{"compound": "As2Te3", "space_group": "C2/m", "method": "PET-OMAD-S+D3(BJ) (machine-learned potential)", "cell volume per atom [Å^3/atom]": 25.7, "experimental value": "volume 28.45 Å³/atom (diffraction)"}